Ba$_3$PbF$_8$ (Pm$\bar{3}$m) / PET-OMAD-S (machine-learned potential) / atomic volume: 18.9 Å^3/atom
rock-salt SrO (Fm-3m), +0.75% biaxial strain in the (001) plane / rigid-ion Morse (force field) / atomic volume: 17.2 Å^3/atom [experimental value: unstrained SrO (Fm-3m): volume = 17.01 Å³/atom (diffraction)]
InAl2Sb3 (I-4m2) / PBEsol / atomic volume: 31.0 Å^3/atom
AuCd (P6$_3$/mmc) / PBEsol / atomic volume: 21.6 Å^3/atom [experimental value: AuCd (Pm-3m): volume = 18.30 Å³/atom (diffraction)]
anatase HfO$_2$ / LDA / atomic volume: 13.3 Å^3/atom [experimental value: HfO2 (P21/c): volume = 11.53 Å³/atom (diffraction)]
rock-salt PbSe (Fm$\bar{3}$m), -0.8% (001) biaxial strain / PBEsol / atomic volume: 27.9 Å^3/atom [experimental value: unstrained PbSe (Fm-3m): volume = 28.71 Å³/atom (diffraction)]
CaCu$_2$ (I4/mmm) / PBEsol / atomic volume: 17.5 Å^3/atom
antifluorite Rb2S (Fm-3m), +1.5% uniaxial strain along [001] / r2SCAN / atomic volume: 39.4 Å^3/atom [experimental value: unstrained Rb2S (Fm-3m): volume = 37.31 Å³/atom (diffraction)]
NaAlGe (P4/nmm) / PW91 / atomic volume: 21.8 Å^3/atom [experimental value: volume = 21.46 Å³/atom (diffraction)]
β-Mg$_2$Si / PW91 / atomic volume: 21.4 Å^3/atom [experimental value: volume = 21.22 Å³/atom (diffraction)]
RbN$_3$ (P4/mmm) / PET-MAD-S 1.6 (machine-learned potential) / atomic volume: 19.6 Å^3/atom
fluorite-type AuIn$_2$, +2% uniaxial deformation along [110] / PET-MAD-S 1.6 (machine-learned potential) / atomic volume: 23.8 Å^3/atom [experimental value: unstrained AuIn2 (Fm-3m): volume = 22.91 Å³/atom (diffraction)]